rubidium selenide in No. 62 / r²SCAN+rVV10 / bulk modulus K 16 GPa
potassium tin iodide in No. 148 / DFT (r2SCAN) / bulk modulus K 8 GPa
HgCdTe$_{2}$ (mercury cadmium telluride) in No. 31 / r²SCAN+rVV10 / bulk modulus K 29 GPa
CsCrTe$_{2}$ (cesium chromium telluride) in No. 166 / r²SCAN+rVV10 / bulk modulus K 37 GPa
Sc3BeAl3Si2 in P-62m / DFT (r2SCAN) / bulk modulus K 103 GPa
LaRu2P2 in I4/mmm, no spin / DFT (r2SCAN) / bulk modulus K 126 GPa; vs measured: LaRu2P2 (ThCr2Si2-type tetragonal (uncollapsed), I4/mmm): bulk modulus 105 GPa (single crystal, high-pressure single-crystal x-ray diffraction)
Ca$_{3}$AlN$_{3}$ (calcium aluminum nitride) in No. 63, no spin / DFT (r2SCAN) / bulk modulus K 91 GPa
Tl$_{3}$GaF$_{6}$ (thallium gallium fluoride) in No. 12 / r²SCAN+rVV10 / bulk modulus K 39 GPa
2H-LiTaS$_{2}$ in No. 194 / DFT (r2SCAN) / bulk modulus K 92 GPa
ZrTi$_{2}$Sn intermetallic in No. 131, no spin / DFT (r2SCAN) / bulk modulus K 115 GPa
W$_{2}$RuB$_{2}$ (tungsten ruthenium boride) in No. 71 / DFT (r2SCAN) / bulk modulus K 344 GPa
ScTiRu$_{2}$ intermetallic in No. 225 / DFT (r2SCAN) / bulk modulus K 191 GPa
iridium diboride in No. 194 / DFT (r2SCAN) / bulk modulus K 295 GPa
CsHgBr$_{3}$ (cesium mercury bromide) in No. 221 / r²SCAN+rVV10 / bulk modulus K 31 GPa
RbWO$_{3}$ (rubidium tungsten oxide) in No. 221 / DFT (r2SCAN) / bulk modulus K 220 GPa
MnSbS in P21/c / DFT-PBE / bulk modulus K 101 GPa
Mn$_{2}$F$_{5}$ (manganese fluoride) in No. 2 / r²SCAN+U / bulk modulus K 68 GPa
LaYF$_{6}$ (lanthanum yttrium fluoride) in No. 31 / DFT (r2SCAN) / bulk modulus K 107 GPa
LuCoGa$_{5}$ intermetallic in No. 123 / DFT (r2SCAN) / bulk modulus K 101 GPa
RbU$_{2}$Se$_{6}$ (rubidium uranium selenide) in No. 71 / DFT (r2SCAN) / bulk modulus K 40 GPa
BaMnSi (barium manganese silicide) in No. 129 / DFT (r2SCAN) / bulk modulus K 28 GPa
ThCr2Si2-type SrPd$_{2}$Sb$_{2}$ / DFT (r2SCAN) / bulk modulus K 78 GPa
NaB$_{2}$F$_{7}$ in No. 1 / DFT (r2SCAN) / bulk modulus K 11 GPa
lithium carbonate in No. 5 / DFT (r2SCAN) / bulk modulus K 41 GPa; vs measured: Li2CO3 (C2/c): bulk modulus 31.5 GPa (powder, high-pressure neutron diffraction)
LuIr2 in P63/mmc / DFT-PBE / bulk modulus K 210 GPa
ScNbVB$_{6}$ (scandium niobium vanadium boride) in No. 187 / DFT (r2SCAN) / bulk modulus K 244 GPa
MoCo$_{2}$B$_{4}$ (molybdenum cobalt boride) in No. 71 / DFT (r2SCAN) / bulk modulus K 322 GPa
La$_{8}$(CN$_{2}$)$_{11}$I$_{2}$ in No. 44 / r²SCAN+rVV10 / bulk modulus K 83 GPa
TiBeP in Pnma / DFT (r2SCAN) / bulk modulus K 146 GPa
Ca$_{2}$AlSbO$_{6}$ in No. 14 / DFT (r2SCAN) / bulk modulus K 183 GPa
Cs$_{2}$Zn(SeO$_{3}$)$_{2}$ in No. 166 / r²SCAN+rVV10 / bulk modulus K 54 GPa
ferric titanate in No. 15 / DFT (r2SCAN) / bulk modulus K 203 GPa